{"compound": "AgGa3As2Se2", "space_group": "P-4m2", "method": "LDA", "E_form [eV atom⁻¹]": -0.34}
{"compound": "NaHfZrN3", "space_group": "C2/m, no. 12", "method": "optB88-vdW", "remark": "doubtful: it includes the strain energy of another functional's geometry", "E_form [eV atom⁻¹]": -1.85}
{"compound": "ordered Zr0.5Ti0.5O2", "space_group": "I-4m2, no. 119", "method": "r2SCAN+D3(BJ)-ATM", "E_form [eV atom⁻¹]": -3.50, "experimental value": "ZrTiO4 (alloy, Pbcn): formation enthalpy = -2024 kJ/mol (298.15 K, oxide-melt solution calorimetry)"}
{"compound": "Ge3BiGaTe6", "space_group": "R3m, no. 160", "method": "HSE06", "remark": "doubtful: it includes the strain energy of another functional's geometry", "E_form [eV atom⁻¹]": -0.11}
{"compound": "ScGeSbSe4", "space_group": "R3m", "method": "MS2", "remark": "doubtful: it includes the strain energy of another functional's geometry", "E_form [eV atom⁻¹]": -0.74}
{"compound": "SnHfSiGeO7", "space_group": "P1, no. 1", "method": "r2SCAN+D3(BJ)-ATM", "E_form [eV atom⁻¹]": -2.56}
{"compound": "Cu2MnSiSe4", "space_group": "Fmm2, no. 42", "method": "PBEsol", "E_form [eV atom⁻¹]": -0.29}
{"compound": "full-Heusler TiPd2Sn", "method": "TPSS", "E_form [eV atom⁻¹]": -0.64}
{"compound": "Hf2Nb4CN5", "space_group": "P3m1, no. 156", "method": "PBEsol", "E_form [eV atom⁻¹]": -1.30}
{"compound": "InGa3Sb2As2", "space_group": "P3m1, no. 156", "method": "LDA", "remark": "doubtful: it includes the strain energy of another functional's geometry", "E_form [eV atom⁻¹]": -0.16}
{"compound": "PbSnSSe", "space_group": "R-3m", "method": "LDA", "remark": "doubtful: it includes the strain energy of another functional's geometry", "E_form [eV atom⁻¹]": -0.47}
{"compound": "BeCdSn2Sb4", "space_group": "I-42m", "method": "MACE-MPA-0 (machine-learned potential)", "E_form [eV atom⁻¹]": -0.01}
{"compound": "CuRhPt2Al4", "space_group": "P4mm, no. 99", "method": "PET-OMat-S (machine-learned potential)", "E_form [eV atom⁻¹]": -0.79}
{"compound": "BaLa2SnO6", "space_group": "R3, no. 146", "method": "r2SCAN+D3(BJ)", "remark": "doubtful: it includes the strain energy of another functional's geometry", "E_form [eV atom⁻¹]": -2.98}
{"compound": "MgLuZn", "space_group": "P-62m, no. 189", "method": "PBEsol", "E_form [eV atom⁻¹]": -0.23}
{"compound": "BaNiCuSi", "space_group": "P-6m2, no. 187", "method": "HSE06", "remark": "doubtful: it includes the strain energy of another functional's geometry", "E_form [eV atom⁻¹]": -0.34}
{"compound": "MgAs2", "space_group": "I4122", "method": "PBEsol", "E_form [eV atom⁻¹]": -0.30}
{"compound": "Cu2InAlTe4", "space_group": "I-4, no. 82", "method": "rVV10", "remark": "doubtful: it includes the strain energy of another functional's geometry", "E_form [eV atom⁻¹]": -0.26}
{"compound": "CsSrCl3", "space_group": "P4/mbm, no. 127", "method": "PBEsol", "E_form [eV atom⁻¹]": -2.37}
{"compound": "CaAu5", "space_group": "F-43m", "method": "r2SCAN+rVV10", "E_form [eV atom⁻¹]": -0.43}
{"compound": "ordered Ca0.5Ba0.5Se", "space_group": "R-3m, no. 166", "method": "MS2", "remark": "doubtful: it includes the strain energy of another functional's geometry", "E_form [eV atom⁻¹]": -2.13}
{"compound": "BaSb2O6", "space_group": "Pbam, no. 55", "method": "N12", "E_form [eV atom⁻¹]": -1.86}
{"compound": "InGa5P3Bi3", "space_group": "P3m1, no. 156", "method": "r2SCAN", "E_form [eV atom⁻¹]": -0.09}
{"compound": "NaHSe", "space_group": "P21/m", "method": "r2SCAN+D3(BJ)", "E_form [eV atom⁻¹]": -0.72, "experimental value": "NaHSe (II, R-3m): formation enthalpy = -27.8 kcal/mol"}